Simulation summary

1. La4NiPt3Sn2 (Cm, monoclinic), +1% biaxial strain in the (010) plane: GGA-PBEsol calculated VBM–CBM gap 0.0 eV
2. BaZrN2 (P4/nmm), +3% uniaxial strain along [001]: HSE calculated VBM–CBM gap 2.2 eV [observed: unstrained BaZrN2 (P4/nmm): band gap 1.97 eV (polycrystal, optical absorption edge)]
3. HfO7SnSr3 (I4mm, tetragonal), on the lattice of Ca3HfSnO7: GW (G0W0@r2SCAN) calculated VBM–CBM gap 5.6 eV
4. InNiSe8Ti4 (F-43m, cubic), on the lattice of InCr4NiSe8: HSE calculated VBM–CBM gap 0.0 eV
5. Mn4NbW (P-3m1, trigonal), +2% biaxial strain in the (0001) plane: HSE calculated VBM–CBM gap 0.0 eV
6. 2H-niobium diselenide, +4.5% uniaxial strain along [1-100], other dimensions held: HISS calculated VBM–CBM gap 0.0 eV [observed: unstrained NbSe2 (P63/mmc): band gap 0 eV (a metal, no gap)]
7. ordered Hg0.25Zn0.75S0.25Se0.75 (Cm, monoclinic): DFT-LDA calculated VBM–CBM gap 0.6 eV
8. C4H10F4GeS2 (P21/c, monoclinic): SCAN0 calculated VBM–CBM gap 6.9 eV
9. Ag2Rb2Se4Sn (C222, orthorhombic): HSE calculated VBM–CBM gap 1.8 eV
10. Cu2ZnGeS4 (Ama2), -3% biaxial strain in the (001) plane, other dimensions held: HSE calculated VBM–CBM gap 1.9 eV [observed: unstrained Cu2ZnGeS4 (orthorhombic, Pmn21): band gap 2.1 eV]
11. C10H24P2O4 (C2/m), at 2 GPa: HSE06+D3(BJ) calculated VBM–CBM gap 4.8 eV
12. AlAs2B4P3 (R3m, rhombohedral): DFT-LDA calculated VBM–CBM gap 0.2 eV
13. Hf3Si3N8 (C2), +0.5% biaxial strain in the (001) plane: HSE06@PBE calculated VBM–CBM gap 3.1 eV
14. ordered Mn2FeIn0.5Ga0.5 (Pmmm, orthorhombic): GGA-PBEsol calculated VBM–CBM gap 0.0 eV
15. MgPdY (P-62m, hexagonal): SCAN calculated VBM–CBM gap 0.0 eV
16. cubic double perovskite CrNbO6Sr2, spins ferromagnetic: rSCAN calculated VBM–CBM gap 1.5 eV [observed: CrNbO6Sr2 (Fm-3m): band gap 2.36 eV (diffuse reflectance)]